Compound & Symmetry & System & Functional & Remark & Result & measured \\
\hline
AuAg$_2$Sn & P4/mmm, tetragonal & - & HSE06 & without LO-TO splitting & highest zone-center phonon 137 cm-1 & - \\
KCoTe$_2$ & R3m, rhombohedral & - & r²SCAN & without LO-TO splitting & highest zone-center phonon 231 cm-1 & - \\
Fr$_2$NaGaClF$_5$ & I4mm, tetragonal & - & r²SCAN & - & electron effective mass 0.44 m_e & - \\
LiClF$_4$ & I-4, tetragonal & - & r2SCAN+D3(BJ)-ATM & - & volume 14.0 Å³/atom & - \\
AgSr$_2$Br$_5$ & C2/c, monoclinic & - & GGA-PBEsol & doubtful & hole mass (harmonic mean over directions) 0.849 m_e & - \\
Cd$_3$SnSe$_4$ & I-42m, tetragonal & +2% strain along the [100] axis, no transverse cell relaxation & HSEsol & - & calculated smallest direct gap 2.071 eV; energy relative to the unstrained cell 2.202 meV/atom; uniaxial stress, positive in tension 1.158 GPa & - \\
La$_2$AlSi$_2$ & Immm, orthorhombic & - & HISS & - & volume 23.4 Å³/atom & - \\
PbGe$_3$Si$_2$N$_8$ & R-3m, rhombohedral & - & GGA-PBEsol & - & bulk modulus 228 GPa & - \\
VGeP & I4mm, tetragonal & - & PBEsol+DMFT & - & largest lasting moment of a d shell in the paramagnet 0.157 μB; largest instantaneous moment of a d shell 1.832 μB; mass enhancement of the quasiparticles 1.198 & - \\
ordered Hf$_{0.5}$Ti$_{0.5}$GeO$_4$ & I-4, tetragonal & P = 4 GPa & vdW-DF3-opt1 & - & calculated band gap 2.71 eV & - \\
ordered Ba$_{0.25}$Sr$_{0.75}$HP & Imm2, orthorhombic & - & r²SCAN & - & formation energy -0.83 eV/atom & - \\
Be$_5$Zr & P6/mmm, hexagonal & - & PBEsol+SOC & - & formation energy -0.25 eV/atom & - \\
Cs2RbAlCl6 & Fm-3m & - & r2SCAN+D3(BJ) & - & mean electronic relative permittivity 2.578; long-wavelength refractive index (mean over directions) 1.606; birefringence (extraordinary less ordinary index) 0.000 & - \\
ordered Zn$_{0.2}$Cd$_{0.8}$S$_{0.2}$Se$_{0.8}$ & Imm2, orthorhombic & shear strain of +3% between the [100] and [010] directions & DD-RSH-CAM & - & calculated smallest direct gap 1.730 eV & - \\
ordered Mg$_{0.75}$Cd$_{0.25}$S$_{0.25}$Se$_{0.25}$Te$_{0.5}$ & Cm, monoclinic & - & r²SCAN & - & volume 29.3 Å³/atom & - \\
BaCaSb & P4/nmm & - & GGA-PBEsol & - & lattice constant a 4.929 Å; lattice constant c 8.796 Å; density 4.650 g/cm³; mean distance to the nearest neighbour 3.324 Å & - \\
wurtzite BAs & P63mc & - & GFN1-xTB (tight binding) & - & volume 13.1 Å³/atom & BAs (F-43m): volume = 13.63 Å³/atom (diffraction) \\
Y$_3$RuZn$_2$ & P4/mmm, tetragonal & - & HSE06 & - & density of states within about 0.2 eV of the Fermi level 0.600 states/eV per atom & - \\
Ti$_6$AuAs$_2$ & P-62m, hexagonal & - & PET-OMat-S (machine-learned potential) & - & shear modulus (Hill average) 54.59 GPa; Young's modulus (Hill average) 144.1 GPa; elastic constant C11 213.2 GPa; elastic constant C12 108.3 GPa; elastic constant C13 100.8 GPa; elastic constant C33 164.1 GPa & - \\
CaScAs & P4/nmm, tetragonal & - & HSE06 & - & formation energy -1.04 eV/atom & - \\
Bi$_2$OS$_2$ & P4/nmm, tetragonal & +3% biaxial strain in (110), no Poisson relaxation & HSE06+D3 & - & calculated band gap 1.27 eV & unstrained Bi2OS2 (tetragonal layered, CeOBiS2 type, P4/nmm): band gap = 0.99 eV (powder, diffuse reflectance) \\
SrPbTeO6 & P312 & - & r²SCAN & - & volume 15.3 Å³/atom & - \\
Cs$_2$RbInI$_4$ & P2/m, monoclinic & - & r²SCAN & doubtful & electron effective mass 0.58 m_e & - \\
MgO2 & Cmcm & - & HSE06+BSE & - & binding energy of the lowest direct exciton 3.235 eV; energy of the lowest bright exciton 4.073 eV & - \\
ordered Ta$_{0.5}$Nb$_{0.5}$GeSi & C2/m, monoclinic & - & optB88-vdW & - & formation energy -0.14 eV/atom & - \\
ordered Cs$_{0.5}$K$_{0.5}$H & R3m, rhombohedral & - & r²SCAN & without LO-TO splitting & highest zone-center phonon 759 cm-1 & - \\
MnHfF$_6$ & R-3, rhombohedral & - & HSE06 & doubtful & hole mass (harmonic mean over directions) 1.633 m_e & - \\
CuGaC$_4$N$_4$ & P-43m, cubic & +1.5% strain along the [111] axis, no transverse cell relaxation & GGA-PBEsol & - & lowest optical phonon at the zone centre (negative if imaginary) 79.31 cm⁻¹; mean electronic relative permittivity 2.878; long-wavelength refractive index (mean over directions) 1.696; birefringence (extraordinary less ordinary index) 0.010 & - \\
ordered Sn$_{0.5}$Ge$_{0.5}$O$_2$ & Pmmm, orthorhombic & under uniaxial strain of +4.5% in the [100] direction & MACE-MPA-0 (machine-learned potential) & - & volume 11.4 Å³/atom & - \\
BaCl$_4$ & P-1, triclinic & - & r²SCAN & - & calculated band gap 2.95 eV & - \\
ordered Mg$_{0.75}$Zn$_{0.25}$O & P-6m2, hexagonal & P = 3 GPa & Hartree-Fock & - & calculated smallest direct gap 13.12 eV & - \\
BaSrCaFeO6 & F-43m & - & HSE06 & - & formation energy -2.04 eV/atom & - \\